Compound	Space group	Case	Theory	Remark	Result	observed
SrCaRu2O6	P4/mmm	-	revPBE	doubtful	magnetic moment 0.36 μ_B/atom	-
Hf2TiS5Se	-	two-dimensional (2D) nanosheet, lattice parameters set to Hf2ZrS5Se values	WC	-	ionization energy 6.14 eV	-
SnGeS2	P21/m	on the lattice of SnGeSe2	SCAN	doubtful	me* 0.35 m₀	-
LaYAl2O6	R32	-1.2% biaxial strain parallel to (0001)	PET-OMat-S (machine-learned potential)	-	atomic volume 10.6 Å³ per atom	-
Fe4N	Pm-3m	-	DFT-PBE	-	density of states N(E) averaged over approximately EF ± 0.2 eV 1.010 states/eV per atom; DOS spin polarization near EF -56.81 %; maximum site-projected spin moment 2.948 Bohr magnetons	ordered moment = 2 μB (for Fe, face-centre site next to N, approximate)
In2GaAl3P6	Cm	-	MACE-MPA-0 (machine-learned potential)	-	atomic volume 22.6 Å³ per atom	-
ordered Hg0.2Zn0.8S	I-4m2	-	B3LYP	-	theoretical VBM–CBM gap 2.53 eV	-
TiRuSi	Pnma	-	WC	-	enthalpy of formation -0.84 eV per atom	-
MgCo6Ge6	P6/mmm	-3% biaxial strain parallel to (0001)	PET-OMAD-S (machine-learned potential)	-	ΔE vs. the undeformed cell 26.04 meV per atom; mean in-plane stress (negative in compression) -11.66 GPa	-
Sr2TiPbO6	P4/mmm	-	SevenNet-l3i5 (machine-learned potential)	-	enthalpy of formation -2.35 eV per atom	-
Ta3SnS6	P63/mcm	-3% biaxial strain parallel to (0001)	DFT-PBE	-	atomic volume 20.5 Å³ per atom	-
ordered NbS0.5Se1.5	P-6m2	+0.5% biaxial strain parallel to (0001)	GFN1-xTB (tight binding)	-	theoretical VBM–CBM gap 0.00 eV	-
Sr2Cu3O5	Immm	-2% biaxial strain parallel to (100)	PBE+D3	-	density of states N(E) averaged over approximately EF ± 0.2 eV 0.342 states/eV per atom	-
Pb2SnHfO6	P4/mmm	-	DFT-PBE	-	atomic volume 14.4 Å³ per atom	-
ordered Sn0.5Si0.5O2	C2	-	rSCAN	-	theoretical VBM–CBM gap 3.56 eV	-
MgHfTa2O8	P2	-	MACE-MPA-0 (machine-learned potential)	-	atomic volume 11.9 Å³ per atom	-
BiVS4	P2/m	-1.5% uniaxial strain along [010]	DFT (LDA)	-	theoretical VBM–CBM gap 0.00 eV	-
TiVC2	P4/mmm	-	RPBE	-	atomic volume 9.8 Å³ per atom	-
ordered Mg0.25Cd0.75Te	P3m1	uniaxial [11-20] strain of +1%	DFT-PBE	-	unit cell dimension a 4.643 angstrom; cell parameter along the c axis 15.16 angstrom; mass density 5.078 g/cm^3; mean NN distance 2.842 angstrom; shortest Cd nearest-neighbour distance 2.851 angstrom; d_max from Cd to its first coordination shell 2.862 angstrom	-
TaCu	R-3m	-	DFT-PBE	-	enthalpy of formation 0.27 eV per atom	-
WS3	Pm-3m	-	DFT-r2SCAN	-	stiffness matrix element C44 27.52 GPa; Hill-averaged Poisson ratio 0.303; polycrystalline longitudinal sound velocity 5.988 km s⁻¹; transverse wave speed cT in a polycrystalline solid 3.180 km s⁻¹; ΘD (elastic) 360.4 K	-
Ba4P2FCl	C2/m	+1% biaxial strain parallel to (010), zero out-of-plane strain	DFT-PBEsol	-	ΔE vs. the undeformed cell 1.104 meV per atom; mean in-plane stress (negative in compression) 0.627 GPa	-
HfZrNbS6	P3m1	-	PBE+D3(BJ)	-	atomic volume 20.5 Å³ per atom	-
YTaO4	I-4m2	-	MACE-MPA-0+D3(BJ) (machine-learned potential)	-	atomic volume 15.0 Å³ per atom	YTaO4 (P2/c): volume = 12.21 Å³/atom (diffraction)
TiTaNbC3	Pm	-	DFT-r2SCAN	-	enthalpy of formation -0.87 eV per atom	-
KMgSb	P4/nmm	-	RPBE	-	theoretical VBM–CBM gap 1.25 eV	-
VWC	Pmn21	-	MACE-MPA-0 (machine-learned potential)	-	atomic volume 11.8 Å³ per atom	-
GaB2N3	Imm2	+1.6% biaxial strain parallel to (001), zero out-of-plane strain	PET-OMAD-S (machine-learned potential)	-	ΔE vs. the undeformed cell 7.867 meV per atom; mean in-plane stress (negative in compression) 10.31 GPa	-
InGa4N4Sb	R3m	-	LAK	-	density of states N(E) averaged over approximately EF ± 0.2 eV 0.093 states/eV per atom	-
3R-WS2	R3m	-	DFT (LDA)	-	Hill-averaged shear modulus GH 54.40 GPa; Young's modulus E in the Hill approximation 130.6 GPa; stiffness matrix element C11 270.4 GPa; stiffness matrix element C12 62.17 GPa; stiffness matrix element C13 20.03 GPa	WS2 (P63/mmc): Young's modulus = 302.4 GPa (monolayer)
ordered Hf0.75Zr0.25Se2	C2/m	-1% biaxial strain parallel to (100)	DFT-PBE	doubtful	me* 0.40 m₀	-
TiSiC2	P63mc	-1.5% biaxial strain parallel to (0001)	DFT (LDA)	-	theoretical minimum direct energy gap 0.763 eV	-